Computed values

Crystal, Symmetry, System, Method, Result, experimental value
BaPtP2O7, "C2/c, no. 15", -, hybrid DFT (HSE06), computed smallest valence-to-conduction band separation at the same k-point 4.28 eV; computed Eg (with SOC) 4.14 eV, -
ScHf3C4, Pm-3m, -, DFT (r2SCAN), crystal density 10.43 g/cm^3; formation energy with respect to competing phases 52 meV/atom; cohesive energy per atom 7.64 eV/atom; DOS(EF) 0.27 per eV per atom, -
LuHf3C4, Cmmm, -, DFT (r2SCAN), ΔEf -0.89 eV/atom, -
FePd3, "P6_3/mmc, no. 194", -, DFT (r2SCAN), largest site-resolved magnetic moment 3.55 Bohr magnetons; magnetization 0.87 T; spin polarization ratio at the Fermi energy (absolute value) 41 %; energy gain of the FM state over the most stable alternative spin configuration 87 meV per magnetic atom, "FePd3 (Pm-3m): saturation moment per atom 1.147 μB (experimental moment per unit cell); FePd3 (Pm-3m): ordered moment 2.86 μB (for Fe, ordered alloy, neutron diffraction)"
PdGe2O6, "P-31m, no. 162", -, DFT (r2SCAN), bulk elastic modulus 227 GPa, -
Cs2Cr2Te3, "P-1, no. 2", -, DFT (r2SCAN), ΔEf -0.74 eV/atom, -
ZnSb2, "P4_12_12, no. 92", -, hybrid DFT (HSE06), V/N 31.5 Å3/atom, -
HfTa5C5, C2/m, -, anisotropic Eliashberg theory in r²SCAN, Tc within anisotropic Migdal-Eliashberg theory at the r2SCAN level 1.1 K, -
LaAg8In4, "I4/mcm, no. 140", element: La, "a learned potential, harmonic, on a structure that the potential relaxed and DFT didn't", "lowest Γ-point optical phonon frequency from a machine-learned potential (negative if imaginary) 41 1/cm; MLIP highest zone-center phonon frequency without the non-analytical correction 201 1/cm; phonon ω_min over cell-doubling q (ML potential, < 0 if imaginary) 30 1/cm; frequency of the most unstable phonon mode with a machine-learned interatomic potential (negative, or 0 if all modes are stable) 0 1/cm; MLIP maximum phonon frequency 201 1/cm; mean phonon frequency ⟨ω⟩ (MLIP) 106 1/cm", -
(1 0 1) Ni2Ge surface, "Pnma, no. 62", no spin, DFT (r2SCAN), surface energy per unit area 1.54 J m-2, -
CoSnTa2O8, Cmmm, -, "r²SCAN+U, with HSE06's ε∞", ω_max(Γ) with LO–TO splitting 838 1/cm; Δn(0) 5.54, -
Rh3InBi2, "P-6m2, no. 187", -, rev-vdW-DF2, V/N 20.8 Å3/atom, -
Al2Si2O7, "C2/c, no. 15", -, DFT (r2SCAN), crystal density 3.19 g/cm^3; formation energy with respect to competing phases 8 meV/atom; cohesive energy per atom 6.46 eV/atom, Al2Si2O7 (metakaolinite): density 2.6 g/cm³ (298 K)
Nb6IrSi, "Pmna, no. 53", -, DFT (r2SCAN), V/N 16.8 Å3/atom, -
ordered Mg0.5Cd0.5Sn0.5Ge0.5P2, "I-4, no. 82", "bands: hse06, direction: fastest, kelvin: 300, field: 100, length: 50", ensemble Monte Carlo (on r²SCAN's valleys corrected by HSE06), transient electron drift velocity averaged over the initial 50 nm at 100 kV/cm 1.40 10⁷ cm/s; MC-simulated electron mobility μn along the applied field 2100 cm² V⁻¹ s⁻¹, -
ScInO3, "R-3, no. 148", -, phonons at Γ and the response to a field (r²SCAN), "relative permittivity εr (static, AMSET input) 14.9; effective phonon energy for polar optical scattering 77 meV", -